Simulation summary

* VWO₅ (space group I4mm, tetragonal): r²SCAN E_form -2.23 eV/atom
* K3Sb (space group P63/mmc), -1% biaxial strain in the (0001) plane: mBJ calculated smallest valence-to-conduction band gap at the same k-point 1.788 eV [measured: K3Sb (hexagonal, Na3As type, P63/mmc): band gap 1.1 eV (n-type)]
* alpha-Ge: rSCAN ν_VRH 0.197, H_V (empirical estimate) 8.236 GPa, longitudinal sound velocity v_l (polycrystalline) 5.251 km s⁻¹, transverse wave speed c_T in a polycrystalline solid 3.226 km s⁻¹, Debye characteristic temperature from elastic data 372.6 K [measured: Poisson's ratio 0.26 (296 K), microindentation hardness 800 kgf/mm² (single crystal), longitudinal speed of sound 5.18 km/s (293 K), transverse speed of sound 3.207 km/s (cubic, 0 K), Debye temperature 373 K (calorimetric)]
* PbHfO₃ (space group Imma, orthorhombic): SevenNet-l3i5 (machine-learned potential) E_form -2.57 eV/atom
* wurtzite GeC (space group P63mc): HSE06@PBE calculated smallest valence-to-conduction band gap at the same k-point 3.965 eV
* NaNiVO₄ (space group Cmcm, orthorhombic): PBE (remark: doubtful) electron effective mass 5.83 m0
* GaAlO₃ (space group R3̄, rhombohedral): r²SCAN E_form -2.69 eV/atom
* MgSnO₂ (space group P3m1, trigonal): PBE volumetric mass density 4.534 g/cm³, average nearest-neighbour interatomic distance 2.076 angstrom, lattice parameter a 3.369 angstrom, lattice constant c 6.522 angstrom, mean distance between the tin site and the 4 closest atoms 2.416 angstrom
* SnPbHf2O6 (space group Amm2), +1% biaxial strain in the (010) plane: LDA hole effective mass (harmonic mean over directions) 0.568 m0, total energy per atom referenced to zero strain 1.836 meV/atom, mean in-plane stress σ_∥ (positive = tensile) 2.375 GPa
* Hg₃SSeTe (space group Imm2, orthorhombic): LAK (remark: doubtful: it includes the strain energy of another functional's geometry) E_form 0.17 eV/atom
* KScHf₂O₆ (space group Amm2, orthorhombic): r²SCAN calculated electronic band gap 3.92 eV
* Si₂GeC (space group P6₃mc, hexagonal), under biaxial strain of +4.5% in the (0001) plane, other dimensions fixed: LDA density of states at the Fermi energy 0.172 states/eV per atom, total energy per atom referenced to zero strain 43.12 meV/atom, mean in-plane stress σ_∥ (positive = tensile) 9.686 GPa
* HfZr₃O₈ (space group P4̄m2, tetragonal), -3% strain applied along the [001] axis: PET-MAD-S 1.6 (machine-learned potential) total energy per atom referenced to zero strain 9.939 meV/atom, uniaxial normal stress (compression negative) -9.832 GPa
* alpha-Ti (space group P6₃/mmc, hexagonal), (0001)-plane biaxial strain: +1.5%: GFN1-xTB (tight binding) minimum optical phonon frequency ω_min at the Γ point (imaginary modes negative) 154.5 cm-1
* Mg2HfZrO6 (space group P4/mmm): PBEsol (remark: doubtful) hole effective mass (harmonic mean over directions) 1.745 m0
* Cd₂ZnS₂Se (space group Cm, monoclinic): LDA lattice parameter a 13.38 angstrom, unit-cell parameter b 3.996 angstrom, lattice constant c 5.723 angstrom, volumetric mass density 5.192 g/cm³, average nearest-neighbour interatomic distance 2.389 angstrom, interaxial angle β in the conventional cell 115.0 deg
* merenskyite (PdTe₂): optB88-vdW V/N 26.0 A^3/atom [measured: volume 23.90 Å³/atom (113 K, diffraction)]
* GeS, sheet: HSEsol ionization potential 5.52 eV
* ZrMoN₂ (space group P3̄m1, trigonal), (112̄0)-plane biaxial strain: -1.5%: PBEsol strain along the (112̄0) plane normal 1.201 %
* LaGeNO2 (space group I212121): r²SCAN electron effective mass 0.35 m0
* InGaPSb (space group R3m, rhombohedral), (0001)-plane biaxial strain: -0.5%: PBEsol V/N 26.8 A^3/atom
* InGaGe (space group P6₃/mmc, hexagonal): PET-OMat-S (machine-learned potential) (remark: doubtful: it relaxed to a cell whose proportions differ from the given one's by over 8%) E_form 0.11 eV/atom
* LiSb₂ (space group Cmcm, orthorhombic), (100)-plane biaxial strain: -0.75%: r2SCAN+D3(BJ) density of states within about 0.2 eV of the Fermi energy 0.359 states/eV per atom
* W₃VS₇Se (space group P3m1, trigonal), (0001)-plane biaxial strain: -1%: PBE+D3(BJ) lattice parameter a 3.135 angstrom, lattice constant c 24.15 angstrom, volumetric mass density 7.315 g/cm³, average nearest-neighbour interatomic distance 2.395 angstrom, shortest Se nearest-neighbour distance 2.521 angstrom, longest Se bond length in the first coordination shell 2.521 angstrom